Calculated properties

CoPt$_2$Al$_2$ in Imm2, orthorhombic by EAM (force field) => frequency of the lowest Γ-point optical mode (negative values denote imaginary frequencies) 79.33 cm^-1
Li$_2$ZrTeO$_6$ in R3, rhombohedral by DFT (PBEsol) => volume per atom 11 Å³/atom [measured: volume = 10.69 Å³/atom (diffraction)]
stishovite (SiO$_2$) in P4$_2$/mnm, tetragonal by PBE+D3 => computed band gap 5.1 eV [measured: optical gap = 8.75 eV (single crystal, 290 K, optical absorption threshold)]
Cu$_2$ZnO$_4$ in I4$_1$/a, tetragonal, +1% biaxial strain in the (110) plane, other dimensions held by DFT (PBEsol) => mean nearest-neighbour distance 1.878 angstrom, smallest first-neighbour distance of copper 1.858 angstrom, largest Cu–ligand distance in the first coordination shell 1.866 angstrom